First-principles data

1. SiO<sub>2</sub> (Ima2), +1.5% equibiaxial strain in (001), other strain components zero: revPBE+D3 (remark: doubtful: it relaxed to a cell whose proportions differ from the given one's by over 8%) mean electron effective mass 1.19 m_e; vs measured: SiO2 (amorphous): electron mass 0.5 m_e (film, tunnelling effective mass, thermally grown thin oxide, Fowler-Nordheim tunnelling)
2. MoReS<sub>3</sub>Se (P3m1), +1% (0001) biaxial strain: r2SCAN+SOC density of states within about 0.2 eV of the Fermi level 0.443 states/eV per atom
3. LaIr<sub>3</sub>B<sub>2</sub> (P6/mmm): DFT (PBEsol) (remark: doubtful) density of states within about 0.2 eV of the Fermi level 0.386 states/eV per atom
4. Li<sub>2</sub>GeMoO<sub>6</sub> (R-3): PET-OMAD-S (machine-learned potential) volume 10 Å³/atom
5. Sn<sub>2</sub>SSe (Pmn2<sub>1</sub>), -1% strain applied along the [001] axis: vdW-DF-C09 hole mass (harmonic mean over directions) 0.245 m_e
6. NbWSe<sub>3</sub>S, nanosheet: DFT (PBEsol) density of states within about 0.2 eV of the Fermi level 0.660 states/eV per atom
7. α-Al: EAM (force field) shear modulus (Hill average) 25.65 GPa, Young's modulus (Hill average) 69.07 GPa, elastic constant C11 104.6 GPa, elastic constant C12 59.97 GPa, elastic constant C44 28.16 GPa, Poisson's ratio (Hill average) 0.346; vs measured: shear modulus 27 GPa (99.5% pure), Young's modulus 70 GPa (thin rod), C11 106.8 GPa (single crystal, 298 K, adiabatic), C12 61.9 GPa (0 K, adiabatic), C44 28.5 GPa (fcc), Poisson's ratio 0.34 (pure, soft)
8. MoAg<sub>6</sub> (Fm-3m): DFT (PBEsol) (remark: doubtful) density of states within about 0.2 eV of the Fermi level 0.507 states/eV per atom, largest spin moment on one atom 2.753 μB
9. TaMo (R-3m): EAM (force field) volume 17 Å³/atom
10. MoSTe, nanosheet: DFT-LDA (remark: doubtful) ionization energy 4.5 eV
11. Ga<sub>2</sub>AlAs<sub>3</sub> (Imm2), under uniaxial strain of +3% in the [010] direction, other dimensions fixed: GFN1-xTB (tight binding) energy relative to the unstrained cell 6.017 meV/atom, uniaxial stress, positive in tension 2.683 GPa
12. Al<sub>4</sub>PAsSb<sub>2</sub> (Pm): HSE06+D3(BJ) computed smallest direct gap 1.460 eV
13. HfTa<sub>2</sub>Nb<sub>2</sub>N<sub>5</sub> (I4mm), I4mm ordered phase, 40% dissimilar pairs: PET-OMat-S (machine-learned potential) volume 11 Å³/atom
14. Sr<sub>3</sub>LaMn<sub>2</sub>O<sub>8</sub> (Amm2): PBE+U net magnetic moment 0.5 μB/atom
15. Y2C2N4O (C2/c), +1% biaxial strain in the (001) plane, other dimensions held: DFT (PBE) (remark: doubtful) mean electron effective mass 1.86 m_e
16. ilmenite-type MgSnO3 (R-3), -1.5% biaxial strain in the (0001) plane: DFT (PBEsol) lattice constant a 5.200 Å, lattice constant c 14.26 Å, density 5.700 g/cm³, mean distance to the nearest neighbour 2.030 Å, shortest distance from O to its first shell of neighbours 2.028 Å, longest distance from O to its first shell of neighbours 2.171 Å; vs measured: unstrained MgSnO3 (ilmenite, R-3): a = 5.25, c = 14.09 Å (X-ray diffraction)
17. NbW<sub>2</sub>Mo (P4mm): r2SCAN meta-GGA volume 16 Å³/atom
18. half-Heusler TiCoSb, at a pressure of 4 GPa: r2SCAN meta-GGA lowest optical phonon at the zone centre (negative if imaginary) 247.0 cm⁻¹
19. V<sub>3</sub>CrO<sub>8</sub> (Cmmm), +1.5% equibiaxial strain in (001), other strain components zero: HSE06 hybrid DFT largest spin moment on one atom 2.337 μB
20. Tl<sub>6</sub>SiGeF<sub>14</sub> (Cmmm), +1.2% (100) biaxial strain: r2SCAN meta-GGA lattice constant a 11.04 Å, lattice constant b 11.31 Å, lattice constant c 5.977 Å, density 7.090 g/cm³, mean distance to the nearest neighbour 2.148 Å, shortest distance from Si to its first shell of neighbours 1.700 Å
21. CdZn<sub>3</sub>S<sub>4</sub> (Pm), -2.4% (100) biaxial strain: PET-OMat-S (machine-learned potential) energy relative to the unstrained cell 9.913 meV/atom, mean in-plane stress, positive in tension -3.159 GPa
22. orthorhombic ZnGeN<sub>2</sub> (Pna2<sub>1</sub>), +4.5% (001) biaxial strain: PBE+D3+U volume 12 Å³/atom; vs measured: unstrained ZnGeN2 (Pna21): volume 11.40 Å³/atom (diffraction)
23. rhombohedral Al<sub>4</sub>C<sub>3</sub>, +2.4% strain applied along the [1-100] axis: DFT (PBE) hole mass (harmonic mean over directions) 0.679 m_e, energy relative to the unstrained cell 5.492 meV/atom, uniaxial stress, positive in tension 6.239 GPa
24. Ce<sub>2</sub>RuAlO<sub>6</sub> (P4/mmm), at a pressure of 2.5 GPa: PET-OMat-S (machine-learned potential) volume 11 Å³/atom